DFT results

Q: What does LDA (VWN) give for the Ta-Co compound TaCo [P-6m2, No. 187]?
A: The electronic density of states near the Fermi level (within about 0.2 eV) is 1.534 states/eV per atom, the mean magnitude of the group velocity on the Fermi surface is 2.745 10⁵ m/s, the spin polarization around the Fermi energy is -12.35 % and the maximum site-projected spin moment is 0.555 μ_B.

Task: estimate the DFT (PBE) result for CdZnAl4O8 [F-43m].
Answer: unit-cell edge length a 8.337 Å, mass density 4.742 g/cc, mean NN distance 1.958 Å, shortest center-to-vertex distance in the O coordination polyhedron 1.925 Å and distance from O to its farthest first-shell neighbor 2.097 Å

Q: What does DFT (PBEsol) give for W3GeSi5 [Fmm2, No. 42]?
A: The cell volume per atom is 14 Å³/atom.

Task: estimate the optB88-vdW result for Sn3PbSe2Te2 [I4/mmm, No. 139] ((001) plane strained biaxially by -3%).
Answer: computed minimum direct energy gap 0.451 eV

Task: estimate the DFT-LDA result for V2TaNbSe8 [C2/m].
Answer: mass density 7.206 g/cc, mean NN distance 2.449 Å, unit-cell edge length a 11.08 Å, cell length b 6.631 Å, c-axis lattice parameter 6.320 Å and β (conventional cell) 90.42 deg

Q: What does r2SCAN+SOC give for a nanosheet of Sn2PNCl2?
A: The hole effective mass (harmonic mean over directions) is 0.273 m0.

Q: What does HSE06@PBE give for Mo4SSeTe6 [Pm, No. 6] (-0.5% axial strain in the [010] direction)?
A: The computed minimum direct energy gap is 1.165 eV.

Q: What does r2SCAN meta-GGA give for beta-Ti3Au ((001) plane strained biaxially by +1.6%)?
A: The min. optical phonon freq. at Γ (imag. as negative) is 100.5 cm-1.

Q: What does MACE-MPA-0 (machine-learned potential) give for Ti3TaCo12 [R-3m] (-1.2% biaxial strain in the (0001) plane)?
A: The cell volume per atom is 12 Å³/atom.

Task: estimate the DFT (PBEsol) result for In2Ga3AlAs6 [Cm] (+2% uniaxial strain along [100], other dimensions held).
Answer: mean NN distance 2.497 Å, shortest center-to-vertex distance in the As coordination polyhedron 2.443 Å and distance from As to its farthest first-shell neighbor 2.654 Å

Task: estimate the DFT (PBEsol) result for the Ce-Rh-Cd-In compound CeRhCd2In3 [P-4m2, No. 115] ((100) plane strained biaxially by +2%).
Answer: computed E_g 0.0 eV

Experimentally, ScRu (Pm-3m) at ambient pressure has a volume of 16.43 Å³/atom (diffraction).
Task: estimate the DFT (PBE) result for B2 ScRu [Pm-3m, No. 221] (at 8 GPa).
Answer: cell volume per atom 16 Å³/atom